compound & space group & system & method & theoretical band gap [eV] & measured \\
\hline
Cr(SO$_4$)F & C2/c & - & r2SCAN+U & 3.1 & - \\
nickel cobalt rhodium oxide Ni$_8$CoRh$_{15}$O$_{32}$ & P$\bar{1}$ & - & HSE06 & 2.5 & - \\
PbSi4Te4Se & R3m & - & HSE06 & 0.3 & - \\
FeHg$_7$As$_8$P$_8$ & P1 & - & HSE06 & 0.0 & - \\
potassium lead oxide K$_2$Pb$_2$O$_3$ & I2$_1$3 & - & HSE06 & 2.3 & - \\
germanium(IV) selenide (GeSe$_2$) & P4$_2$/nmc & - & HSE06+D3 & 1.1 & GeSe2 (amorphous, glass): optical gap = 2.24 eV (approximate) \\
indium oxide hydroxide (InO(OH)) & Pmn2$_1$ & - & HSE06 & 3.5 & optical gap = 3.7 eV (at an unstated temperature, by diffuse reflectance, on a powder) \\
calcium tin selenide Ca$_3$SnSe$_4$ & R$\bar{3}$m & start: r²SCAN & GW (G0W0@r2SCAN) & 2.5 & - \\
SnP4O12 & Pbcn & - & r²SCAN & 4.5 & - \\
bismuth indium oxide Bi$_3$InO$_7$ & C222$_1$ & - & HSE06 & 0.4 & - \\
cobalt nickel silicide Co$_2$NiSi$_2$ & Pmma & - & r²SCAN & 0.0 & - \\
La$_5$Si$_3$O$_{13}$ & P6$_3$/m & - & HSE06 & 0.5 & - \\